Calculated properties

compound	space group	system	measured	functional	remark	result
Fe₁₀Ga₅Si	Immm	-	-	PET-OMat-S (machine-learned potential)	doubtful: it relaxed to a cell whose proportions differ from the given one's by over 8%	energy of formation -0.12 eV per atom
Al₈Co₄IrNi₂Pt	Fmm2	at the lattice parameters of Ru₄IrPtNi₂Al₈	-	GGA-PBEsol	-	net moment 0.15 μB per atom
Fe₇Pb	I4/mmm	-	-	PET-OMat-S (machine-learned potential)	-	energy of formation 0.21 eV per atom
Cu4Zn5	I4/mmm	-1% biaxial strain in the (001) plane	-	r2SCAN meta-GGA	doubtful	energy relative to the unstrained cell 0.373 meV/atom
HgPtF6	R-3	-	-	r2SCAN meta-GGA	-	median energy of the optical transitions 6.755 eV
B₂GaIn₄P₇	Imm2	+3% biaxial strain parallel to (010)	-	HSE06 hybrid DFT	-	calculated band gap 1.11 eV
L12 NbRu3	Pm-3m	+2.4% uniaxial strain along [110]	-	GGA-PBEsol	-	volume 14.4 Å³ per atom
AgBa₂O₆Sb	I4/m	-2.4% uniaxial strain parallel to [001]	-	GGA-PBEsol	-	mean electron mass 1.97 electron masses
Na₂O₄U	Pbam	[100], [010] shear strain component = +3%	-	r2SCAN meta-GGA	-	lowest optical phonon at the zone centre (negative if imaginary) 57.78 cm⁻¹; mean electronic relative permittivity 3.579; long-wavelength refractive index (mean over directions) 1.892
IrPt₅	C2/m	-	-	GGA-PBEsol	-	volume 14.9 Å³ per atom
PtS₆Se₂Zr₃	P3m1	-1.5% biaxial strain parallel to (0001)	-	r2SCAN+D3(BJ)	-	volume 22.3 Å³ per atom
n-decane (C₁₀H₂₂)	-	-	volume 7.93 Å³/atom (150 K, diffraction)	rVV10	-	volume 7.3 Å³ per atom